Simulation summary

Task: estimate the HSE06 result for NaLiNb2S4 (P-3m1).
Answer: stiffness matrix element C13 36.96 GPa, stiffness matrix element C33 146.7 GPa, stiffness matrix element C44 46.84 GPa, ν_VRH 0.224, longitudinal sound velocity vl (polycrystalline) 6.208 km s⁻¹ and polycrystalline shear wave velocity 3.701 km s⁻¹

Q: What does PBEsol give for VPSiO (Pmc2_1) (remark: not the ground state)?
A: The E_f is -0.75 eV per atom.

Task: estimate the r²SCAN result for RhPt8 (I4/mmm) (uniaxial strain ∥ [001]: +1.5%, transverse dimensions constant).
Answer: calculated band gap 0.00 eV

Task: estimate the rVV10 result for Hf2NbSnS8 (P2/m).
Answer: atomic volume 22.4 Å³/atom

Task: estimate the r²SCAN result for InGaZnO4 (R3m).
Answer: atomic volume 11.7 Å³/atom

Q: What does B3PW91 give for Ga3AlPAs3 (P3m1)?
A: The calculated minimum direct energy gap is 2.058 eV.

Q: What does PBEsol give for MnPd6In (Cmmm)?
A: The atomic volume is 15.0 Å³/atom.

Q: What does B3LYP give for BaGe3Te4 (Pm) (+1.5% (100) biaxial strain, out-of-plane dimension fixed)?
A: The calculated minimum direct energy gap is 1.462 eV.

Task: estimate the PBEsol result for MgTi3Fe4 (R-3m) (remark: without LO-TO splitting).
Answer: highest-frequency Γ mode without LO–TO splitting 364 cm-1

Task: estimate the TM result for Cu2SnTe3 (Imm2) ((010) in-plane biaxial strain of +1.5%).
Answer: calculated band gap 0.00 eV

Task: estimate the r2SCAN+rVV10 result for MoSn2S4Se2 (C2/m) ((001) in-plane biaxial strain of -1%).
Answer: electronic density of states near the Fermi level (within about 0.2 eV) 0.182 states/eV per atom, electron spin polarization in an energy window around EF 59.93 %, largest local magnetic moment (spin contribution) 1.637 Bohr magnetons, E_strained − E_unstrained 2.297 meV atom⁻¹ and direction-averaged in-plane stress σip (positive for tension) -1.530 GPa

Task: estimate the r2SCAN+D3(BJ) result for SOCl2 (P2_1/m) (remark: doubtful).
Answer: electron effective mass 2.46 m_e

Q: What does MACE-MPA-0 (machine-learned potential) give for Ni4Ag5Cu (P4/mmm)?
A: The stiffness matrix element C44 is 70.44 GPa, the ν_VRH is 0.325, the longitudinal sound velocity vl (polycrystalline) is 4.301 km s⁻¹, the polycrystalline shear wave velocity is 2.191 km s⁻¹ and the ΘD (elastic) is 299.4 K.

Task: estimate the GFN1-xTB (tight binding) result for B5N3As2 (Cm) ((001) in-plane biaxial strain of +1%).
Answer: atomic volume 8.7 Å³/atom

Task: estimate the r²SCAN result for PbGeSeO6 (P312) (remark: doubtful: two programs disagree under PBEsol).
Answer: calculated band gap 2.19 eV

Task: estimate the PBEsol result for Ta4MoFe3 (I4/mmm).
Answer: E_f -0.17 eV per atom

Q: What does r²SCAN give for NbPt3 (Pmmn)?
A: The E_f is -0.73 eV per atom.

Q: What does r²SCAN give for TiRuO3 (R3c)?
A: The mass density is 6.367 g/cc, the ⟨dNN⟩ is 1.962 angstrom, the unit-cell parameter a is 4.880 angstrom, the unit cell dimension c is 14.94 angstrom and the avg. NN distance at the Ru site (6 neighbors) is 2.068 angstrom.

Q: What does SevenNet-l3i5 (machine-learned potential) give for TiNi5 (Cmmm) (+0.75% biaxial strain in the (001) plane)?
A: The atomic volume is 11.4 Å³/atom.

Task: estimate the r²SCAN result for HfSiO4 (P-4m2).
Answer: calculated minimum direct energy gap 3.351 eV

Q: What does LAK give for D019 Mn3Ge?
A: The electronic density of states near the Fermi level (within about 0.2 eV) is 0.660 states/eV per atom, the electron spin polarization in an energy window around EF is -38.87 % and the largest local magnetic moment (spin contribution) is 3.627 Bohr magnetons.
In experiments on Mn3Ge (P63/mmc), the ordered moment is 2.2 μB (hexagonal, breathing kagome, for Mn, 10 K, polarized neutron diffraction).

Task: estimate the EAM (force field) result for FeCu (P4/mmm).
Answer: bulk modulus K 122 GPa

Q: What does PBEsol give for La4Y3AlO12 (P-1) ((100) in-plane biaxial strain of -2.4%)?
A: The E_strained − E_unstrained is 11.80 meV atom⁻¹ and the direction-averaged in-plane stress σip (positive for tension) is -5.667 GPa.

Q: What does vdW-DF2 give for Hf2InN (R3m)?
A: The E_f is -0.86 eV per atom.

Task: estimate the optB88-vdW result for Ta3W2Mo4 (P-3m1) (remark: doubtful).
Answer: electronic density of states near the Fermi level (within about 0.2 eV) 0.519 states/eV per atom

Task: estimate the r2SCAN+rVV10 result for Zr2PdLi3Al2 (P3m1).
Answer: calculated band gap 0.00 eV

Task: estimate the LDA result for HfRhCuZn (I-4m2) (in the HfRhPtZn lattice).
Answer: electronic density of states near the Fermi level (within about 0.2 eV) 0.702 states/eV per atom and ⟨vF⟩ 2.895 10⁵ m/s

Q: What does PBEsol give for C15 ZrNi2?
A: The electronic density of states near the Fermi level (within about 0.2 eV) is 1.049 states/eV per atom.

Task: estimate the LDA+U result for MgNi2O4 (I4_1/a) (FM spin arrangement).
Answer: total magnetic moment per atom 0.29 μB/atom

Q: What does PET-MAD-S 1.6 (machine-learned potential) give for Sn4Ge2S3Te3 (P2/m) (at 6 GPa)?
A: The atomic volume is 24.5 Å³/atom.

Task: estimate the HSE06 result for Y2FeAu (P4/mmm) (+1.5% (001) biaxial strain, out-of-plane dimension fixed).
Answer: electronic density of states near the Fermi level (within about 0.2 eV) 0.432 states/eV per atom, electron spin polarization in an energy window around EF 22.64 % and largest local magnetic moment (spin contribution) 2.779 Bohr magnetons

Q: What does AM05 give for Pb2SnHg2S5 (R3m) (remark: doubtful: the gap is so narrow that the bands may be crossed or inverted)?
A: The calculated band gap is 0.14 eV.